Computed values

PET-OMAD-S (machine-learned potential) predicts that BiNa₃Se₄ (I4̄3m) has a ΔH_f of -0.63 eV atom⁻¹.

PW91 gives AlBN2 (Cm) (+1% biaxial strain in the (001) plane) (remark: doubtful) a harmonic mean of the directional hole effective masses of 0.984 m_e.

SevenNet-0 (machine-learned potential) gives AgRbF₃ (Pm3̄m) (ε_[111] = +1%, uniaxial) (remark: without LO-TO splitting) a highest optical phonon frequency at Γ of 328 cm-1. Experimentally, unstrained AgRbF3 (tetragonal distorted perovskite, I4/mcm) has a highest zone-centre phonon of 477 cm⁻¹ (powder, 300 K, Raman).

r²SCAN+rVV10 predicts that CuF₂ (Pbca) has a total magnetic moment per atom of 0.00 μB/atom.